Simulation summary

1. BaNCSCl (P21/m): PBE unit-cell edge length a 5.887 Å, b-axis length 4.647 Å, length of lattice vector c 8.975 Å, mass density 3.159 g cm⁻³, mean nearest-neighbour distance 2.011 Å, conventional unit cell angle β 98.69 degrees; vs experiment: a = 5.886, b = 4.658, c = 8.644 Å (single crystal, single-crystal X-ray diffraction, on the paper's own axes)
2. ordered PbGe2.5Si2.5 (P3m1, trigonal), +0.8% biaxial strain in the (0001) plane: r2SCAN unit-cell edge length a 4.120 Å, length of lattice vector c 20.04 Å, mass density 5.175 g cm⁻³, mean nearest-neighbour distance 2.435 Å, minimum distance from Si to its nearest neighbors 2.393 Å, largest Si–ligand distance in the first coordination shell 2.591 Å
3. NiAg11Sn3Sb (Pm), -3% biaxial strain in the (100) plane: r2SCAN unit-cell edge length a 5.419 Å, b-axis length 4.604 Å, length of lattice vector c 11.72 Å, mass density 9.792 g cm⁻³, mean nearest-neighbour distance 2.802 Å, minimum distance from Sb to its nearest neighbors 2.585 Å
4. CsPbSnI5 (Fmmm, orthorhombic), -0.5% uniaxial strain along [010]: PBE unit-cell edge length a 12.94 Å, b-axis length 12.89 Å, length of lattice vector c 17.05 Å, mass density 5.109 g cm⁻³, mean nearest-neighbour distance 3.225 Å, minimum distance from Cs to its nearest neighbors 4.045 Å
5. zirconium silicate (I4_1/amd, tetragonal): r2SCAN unit-cell edge length a 6.623 Å, length of lattice vector c 5.996 Å, mass density 4.629 g cm⁻³, mean nearest-neighbour distance 1.710 Å, minimum distance from O to its nearest neighbors 1.625 Å, largest O–ligand distance in the first coordination shell 1.625 Å; vs experiment: a = 6.58, c = 5.93 Å (zircon), density = 4.7 g/cm³ (zircon, 298 K)
6. Pb3S2Se (P-3m1, trigonal), -3% biaxial strain in the (0001) plane: PBEsol unit-cell edge length a 4.092 Å, length of lattice vector c 21.36 Å, mass density 8.200 g cm⁻³, mean nearest-neighbour distance 2.951 Å, minimum distance from S to its nearest neighbors 2.930 Å, largest S–ligand distance in the first coordination shell 2.933 Å
7. NbNiAl2 (I-4m2, tetragonal), +1.5% biaxial strain in the (001) plane: PBEsol unit-cell edge length a 3.830 Å, length of lattice vector c 7.954 Å, mass density 5.851 g cm⁻³, mean nearest-neighbour distance 2.708 Å, minimum distance from Ni to its nearest neighbors 2.708 Å, largest Ni–ligand distance in the first coordination shell 2.761 Å
8. ordered Hf0.75Zr0.25O2 (Amm2, orthorhombic), +0.75% biaxial strain in the (001) plane: PBE unit-cell edge length a 3.625 Å, b-axis length 7.246 Å, length of lattice vector c 10.45 Å, mass density 9.129 g cm⁻³, mean nearest-neighbour distance 2.074 Å, minimum distance from Hf to its nearest neighbors 2.069 Å
9. PbSi3Ge4 (P3m1, trigonal), -3% biaxial strain in the (0001) plane: PBEsol unit-cell edge length a 3.891 Å, length of lattice vector c 27.43 Å, mass density 5.373 g cm⁻³, mean nearest-neighbour distance 2.416 Å, minimum distance from Ge to its nearest neighbors 2.379 Å, largest Ge–ligand distance in the first coordination shell 2.733 Å
10. NbBi2O6 (Pbca), at 20 GPa: r2SCAN unit-cell edge length a 5.271 Å, b-axis length 5.133 Å, length of lattice vector c 15.33 Å, mass density 9.716 g cm⁻³, mean nearest-neighbour distance 2.060 Å, minimum distance from Bi to its nearest neighbors 2.214 Å; vs experiment: NbBi2O6 (Pbca): a = 5.426, b = 16.656, c = 5.428 Å (295 K, diffraction, on the paper's own axes)
11. ordered Ta0.5Nb0.5C (P4/mmm, tetragonal): PBEsol unit-cell edge length a 3.148 Å, length of lattice vector c 4.434 Å, mass density 11.26 g cm⁻³, mean nearest-neighbour distance 2.217 Å, minimum distance from C to its nearest neighbors 2.217 Å, largest C–ligand distance in the first coordination shell 2.226 Å
12. C54 titanium disilicide (Fddd, orthorhombic), at 12 GPa: PBEsol unit-cell edge length a 4.651 Å, b-axis length 7.964 Å, length of lattice vector c 8.344 Å, mass density 4.472 g cm⁻³, mean nearest-neighbour distance 2.474 Å, minimum distance from Si to its nearest neighbors 2.468 Å; vs experiment: TiSi2 (Fddd): a = 4.8, b = 8.27, c = 8.55 Å (quoted from Rosenkranz and Frommeyer, on the paper's own axes); TiSi2 (Fddd) at ambient pressure: density = 4.07 g/cm³
13. HfNbTi2Si4 (Pmmm): PBEsol unit-cell edge length a 3.618 Å, b-axis length 4.443 Å, length of lattice vector c 7.569 Å, mass density 6.543 g cm⁻³, mean nearest-neighbour distance 2.591 Å, minimum distance from Si to its nearest neighbors 2.555 Å
14. HfVTiO6 (P3m1, trigonal), at 10 GPa: LDA unit-cell edge length a 3.388 Å, length of lattice vector c 8.107 Å, mass density 7.694 g cm⁻³, mean nearest-neighbour distance 1.999 Å
15. Pd2Ni2AuIn5 (Pm), +1% biaxial strain in the (001) plane: PBEsol unit-cell edge length a 5.435 Å, b-axis length 4.436 Å, length of lattice vector c 7.615 Å, mass density 9.960 g cm⁻³, mean nearest-neighbour distance 2.663 Å, minimum distance from Ni to its nearest neighbors 2.608 Å
16. palladium diselenide (Pa-3, cubic): rev-vdW-DF2 unit-cell edge length a 6.227 Å, mass density 7.273 g cm⁻³, mean nearest-neighbour distance 2.511 Å, minimum pair distance r_min around Pd sites 2.604 Å; vs experiment: PdSe2 (distorted pyrite-type orthorhombic, Pbca): density = 6.77 g/cm³
17. Au3Ag3Sn2 (Pmm2, orthorhombic), at 10 GPa: PBEsol unit-cell edge length a 2.942 Å, b-axis length 9.175 Å, length of lattice vector c 5.162 Å, mass density 13.73 g cm⁻³, mean nearest-neighbour distance 2.818 Å, minimum distance from Sn to its nearest neighbors 2.915 Å
18. Pb5C3Ge2 (P3m1, trigonal), at 4.5 GPa: rev-vdW-DF2 unit-cell edge length a 3.624 Å, length of lattice vector c 19.14 Å, mass density 9.286 g cm⁻³, mean nearest-neighbour distance 2.440 Å, minimum distance from Pb to its nearest neighbors 2.244 Å, largest Pb–ligand distance in the first coordination shell 2.963 Å
19. TaNbIr2 (P4/mmm), -0.8% biaxial strain in the (001) plane: PBEsol unit-cell edge length a 2.824 Å, length of lattice vector c 7.751 Å, mass density 17.68 g cm⁻³, mean nearest-neighbour distance 2.780 Å, minimum distance from Ta to its nearest neighbors 2.776 Å, largest Ta–ligand distance in the first coordination shell 2.824 Å
20. Pt5Ir3Si8 (Pm), at 4.5 GPa: PBEsol unit-cell edge length a 5.417 Å, b-axis length 3.548 Å, length of lattice vector c 11.89 Å, mass density 12.91 g cm⁻³, mean nearest-neighbour distance 2.400 Å, Ir-site bond length averaged over the 10 nearest neighbours 2.617 Å
21. SiGe (Cc): PBEsol unit-cell edge length a 7.839 Å, b-axis length 15.67 Å, length of lattice vector c 6.786 Å, mass density 3.931 g cm⁻³, mean nearest-neighbour distance 2.380 Å, conventional unit cell angle β 125.3 degrees
22. CsNiCl3-type cesium cadmium bromide, -1% uniaxial strain along [11-20]: PBE unit-cell edge length a 7.898 Å, length of lattice vector c 6.919 Å, mass density 4.339 g cm⁻³, mean nearest-neighbour distance 3.034 Å, minimum distance from Cd to its nearest neighbors 2.813 Å, largest Cd–ligand distance in the first coordination shell 2.820 Å; vs experiment: unstrained CsCdBr3 (RbNiCl3 type, P63/mmc): a = 7.68, c = 6.73 Å (X-ray diffraction); unstrained CsCdBr3 (hexagonal, P63/mmc): density = 4.77 g/cm³
23. La2Co2O3Se2 (I4/mmm, tetragonal), no spin: PBEsol unit-cell edge length a 3.983 Å, length of lattice vector c 16.92 Å, mass density 7.445 g cm⁻³, mean nearest-neighbour distance 2.260 Å; vs experiment: La2Co2O3Se2 (I4/mmm): a = 4.07, c = 18.419 Å (diffraction)
24. Cu2MnGaTe4 (I-4), -1.6% biaxial strain in the (001) plane: PBEsol unit-cell edge length a 5.844 Å, length of lattice vector c 12.26 Å, mass density 6.048 g cm⁻³, mean nearest-neighbour distance 2.549 Å, minimum distance from Ga to its nearest neighbors 2.628 Å, largest Ga–ligand distance in the first coordination shell 2.628 Å
25. Au3CuSn4 (P2/m, monoclinic), -2.4% biaxial strain in the (010) plane: r2SCAN unit-cell edge length a 5.326 Å, b-axis length 4.448 Å, length of lattice vector c 7.260 Å, mass density 10.90 g cm⁻³, mean nearest-neighbour distance 2.709 Å, minimum distance from Sn to its nearest neighbors 2.751 Å
26. GaAlNP (Cm), -0.8% biaxial strain in the (001) plane: r2SCAN unit-cell edge length a 12.90 Å, b-axis length 3.472 Å, length of lattice vector c 8.318 Å, mass density 3.936 g cm⁻³, mean nearest-neighbour distance 2.049 Å, minimum distance from P to its nearest neighbors 2.222 Å
27. Cs2LiVO4 (Cmc2_1, orthorhombic), -2% biaxial strain in the (001) plane: PBEsol unit-cell edge length a 5.879 Å, b-axis length 11.88 Å, length of lattice vector c 8.231 Å, mass density 4.479 g cm⁻³, mean nearest-neighbour distance 2.062 Å, minimum distance from Li to its nearest neighbors 1.888 Å; vs experiment: Cs2LiVO4 (Cmc21): a = 6.105, b = 12.226, c = 8.155 Å (on the paper's own axes)
28. NaSbHf2O6 (I-42m): PBEsol unit-cell edge length a 5.579 Å, length of lattice vector c 8.203 Å, mass density 7.775 g cm⁻³, mean nearest-neighbour distance 2.143 Å
29. HfZr2Se5Te, two-dimensional crystal: PBEsol unit-cell edge length a 3.735 Å, b-axis length 19.52 Å, mean nearest-neighbour distance 2.677 Å, thickness excluding van der Waals radii 3.472 Å
30. hexagonal WC (P-6m2), at 4 GPa: PBE unit-cell edge length a 2.911 Å, length of lattice vector c 2.840 Å, mass density 15.60 g cm⁻³, mean nearest-neighbour distance 2.200 Å, minimum distance from C to its nearest neighbors 2.200 Å, largest C–ligand distance in the first coordination shell 2.200 Å; vs experiment: WC (P-6m2) at ambient pressure: density = 15.5 g/cm³ (ceramic, true specific gravity); WC (hexagonal, P-6m2) at ambient pressure: a = 2.903, c = 2.833 Å
31. Sn4S2TeSe (Pm, monoclinic), +1.2% biaxial strain in the (001) plane: rVV10 unit-cell edge length a 4.755 Å, b-axis length 4.275 Å, length of lattice vector c 11.62 Å, mass density 5.240 g cm⁻³, mean nearest-neighbour distance 2.749 Å, minimum distance from S to its nearest neighbors 2.672 Å
32. WMo2ReS8 (P3m1, trigonal), -1% biaxial strain in the (0001) plane: PBE+D3(BJ) unit-cell edge length a 3.117 Å, length of lattice vector c 24.15 Å, mass density 6.686 g cm⁻³, mean nearest-neighbour distance 2.397 Å, minimum distance from Re to its nearest neighbors 2.397 Å, largest Re–ligand distance in the first coordination shell 2.401 Å